Simulation summary

Task: estimate the DFT (PBEsol) result for LaCuAl6 (P4/mmm).
Answer: formation energy -0.28 eV/atom

Task: estimate the hybrid DFT (HSE06) result for NiSi (Pmmn) (+3.38% shear strain between [001] and [010]) (remark: without LO-TO splitting).
Answer: highest zone-center phonon frequency 421 cm-1
Experiment gives NiSi (Pnma) a highest zone-centre phonon of 398 cm⁻¹ (film, Raman scattering at room temperature).

Q: What does MACE-MPA-0 (machine-learned potential) give for Nb₂CuGe (P4/mmm, no. 123)?
A: The shear modulus (Hill average) is 47.40 GPa, the Young's modulus (Hill average) is 131.1 GPa, the elastic constant C11 is 220.5 GPa, the elastic constant C12 is 179.6 GPa, the elastic constant C13 is 166.7 GPa and the elastic constant C33 is 208.5 GPa.

Task: estimate the PET-MAD-S 1.6 (machine-learned potential) result for NbRu₅Al₄ (P4/mmm, no. 123).
Answer: volume 13.9 Å³/atom